DFT results

PBE+rVV10L gives PdCoSi2 (P21) an electronic density of states near the Fermi level (within about 0.2 eV) of 0.420 states/eV per atom.
PET-OMat-S (machine-learned potential) gives Cu5FeSe6 (P3m1) (-3% biaxial strain in the (0001) plane) a strain energy per atom of 10.73 meV per atom and a mean biaxial stress (tension positive) of -2.994 GPa.
GGA-PBE predicts that Li4AuInSn2 (R-3m) has a length of lattice vector a of 4.697 Å, a cell length c of 23.05 Å, a density ρ of 6.528 g cm⁻³ and an average distance from each atom to its closest neighbor of 2.795 Å.
GGA-PBE predicts that CsCl-type MoTa has an electronic density of states near the Fermi level (within about 0.2 eV) of 0.631 states/eV per atom and an average vF of 7.514 10⁵ m/s.
PBE0@PBE predicts that ferroelectric LiTaO3 (R3c) (-1% biaxial strain in the (0001) plane) has a calculated minimum direct band gap of 6.306 eV. Measurements on unstrained LiTaO3 (R3c) find a smallest direct gap of 4.9 eV (298 K).
DFT-LDA predicts that PtZrSi (F-43m) (-1% biaxial strain in the (001) plane) has a strain energy per atom of 2.763 meV per atom and a mean biaxial stress (tension positive) of -2.355 GPa.
EAM (force field) predicts that AgCo (P63/mmc) has a bulk modulus of 149 GPa.
GGA-PBEsol predicts that BiAl3As2O12 (C2) (remark: doubtful) has a direction-averaged hole mass mh (harmonic mean) of 6.583 m_0.
PBE+D3(BJ) gives TiSe2 (P-3m1) (on the lattice of SnSe2) an elastic tensor component C33 of 7.76 GPa, an elastic tensor component C44 of 7.64 GPa and a polycrystalline Poisson's ratio ν (Hill average) of -0.014. In experiments on unstrained TiSe2 (trigonal, P-3m1), the C33 is 39 GPa (single crystal, inelastic neutron scattering) and the C44 is 14.3 GPa (single crystal, inelastic neutron scattering).
GGA-PBE gives ScGaAlN3 (P3m1) a mean atomic volume of 9.9 Å³ per atom.
r²SCAN gives W2GaCuO8 (P2) (-3.6% uniaxial strain along [001], other dimensions held) a σ_uniaxial (tensile > 0) of -12.62 GPa.
GGA-PBE predicts that α-Si3N4 has a length of lattice vector a of 7.809 Å, a cell length c of 5.660 Å, a density ρ of 3.117 g cm⁻³, an average distance from each atom to its closest neighbor of 1.739 Å and a shortest Si–X distance (X any atom) of 1.733 Å. When it is measured, a = 7.752 Å (α, X-ray diffraction) and the density is 3.17 g/cm³ (trigonal).
r²SCAN predicts that MnCaF4 (I4/mcm) (+2.4% biaxial strain in the (001) plane) has a magnetic moment per atom of 0.83 μB/atom.
SevenNet-l3i5 (machine-learned potential) predicts that ordered Cd0.25Zn0.75O (Amm2) has a frequency of the lowest Γ-point optical mode (negative values denote imaginary frequencies) of 39.15 cm^-1.
PBE+D3(BJ) predicts that alpha-BeBr2 (-3% uniaxial strain along [001]) has a mean atomic volume of 25.9 Å³ per atom. When unstrained BeBr2 (Ibam) is measured, the volume is 26.77 Å³/atom (diffraction).
GGA-PBE gives HfSn2GeN4 (Cm) (+2.25% uniaxial strain along [100]) a length of lattice vector a of 9.745 Å, a lattice parameter b of 5.876 Å, a cell length c of 5.326 Å, a density ρ of 7.058 g cm⁻³, an average distance from each atom to its closest neighbor of 2.001 Å and a minimum first-shell coordination distance d_min of Hf of 2.034 Å.